First-principles data

Formula & Space group & Case & Functional & Remark & Result & observed \\
\hline
15R-ZnS & - & - & DFT (PBEsol) & - & softest optical mode frequency at q = 0 (negative if unstable) 47.08 cm-1; mean κ_lat (T = 300 K) 34.72 W m⁻¹ K⁻¹; 300 K lattice thermal conductivity (LTC) transverse to the c axis 35.37 W m⁻¹ K⁻¹; mean phonon thermal conductivity κ_ph at 300 K, excluding phonon-isotope scattering 39.40 W m⁻¹ K⁻¹ & ZnS (phase not stated): thermal conductivity 27 W/(m K) (polycrystal, CVD, multispectral grade); ZnS (wurtzite, P63mc): thermal conductivity 27 W/(m K) (in the basal plane) \\
intermetallic TiCu3Ga4 & P4/mmm & - & SevenNet-l3i5 (machine-learned potential) & without LO-TO splitting & ω_max(Γ) 221 cm-1 & - \\
barium manganese nickel arsenide (BaMnNiAs2) & F222 & - & DFT (PBEsol) & - & lattice parameter a 5.625 Å; lattice parameter b 5.640 Å; c-axis lattice parameter 12.55 Å; calculated density 6.686 g/cm³; mean nearest-neighbour (NN) spacing 2.572 Å; average distance from As to its 4 nearest neighbors 2.374 Å & - \\
sodium aluminum sulfide (NaAlS2) & P-4m2 & - & r2SCAN+D3(BJ) & - & V/N 22.4 Å^3/atom & - \\
InAl4P4Sb & R3m & - & M08-HX & - & calculated band gap E_g 2.85 eV & - \\
intermetallic WRu5 & P-62m & - & DFT (PBEsol) & - & ρλ along the c-axis 9.443 10⁻¹⁶ Ω m²; Voigt-Reuss-Hill Poisson ratio ν_VRH 0.252; polycrystalline longitudinal sound velocity 6.647 km s⁻¹; S-wave velocity of the polycrystalline material 3.830 km s⁻¹; θ_D from the mean sound velocity 529.1 K & - \\
Al2InPAs2 & Imm2 & 1 GPa & DFT (PBEsol) & - & softest optical mode frequency at q = 0 (negative if unstable) 73.31 cm-1; mean κ_lat (T = 300 K) 22.58 W m⁻¹ K⁻¹; mean phonon thermal conductivity κ_ph at 300 K, excluding phonon-isotope scattering 22.62 W m⁻¹ K⁻¹ & - \\
ordered KTa0.5Nb0.5O3 & Imm2 & - & HISS & - & calculated band gap E_g 4.28 eV & KTa0.5Nb0.5O3 (alloy): band gap 3.6 eV \\
VTi2Si2Ge & Cmmm & - & LAK & - & D(E) averaged from about 0.2 eV below to about 0.2 eV above E_F 0.545 states/eV per atom & - \\
aluminum nitride (AlN) & R3m & -0.8% uniaxial strain parallel to [0001] & TASK & - & calculated direct band gap 5.929 eV & AlN (F-43m): smallest direct gap 5.93 eV (film, spectroscopic ellipsometry) \\
ZnSr2Te2F2 & P-4m2 & (100) in-plane biaxial strain of +3.6%, no out-of-plane cell relaxation & TM & - & mean biaxial stress (tension positive) 3.737 GPa & - \\
vanadium iridium carbide (V2IrC) & R3m & - & SOGGA & - & D(E) averaged from about 0.2 eV below to about 0.2 eV above E_F 0.587 states/eV per atom; average Fermi velocity 3.016 10⁵ m/s & - \\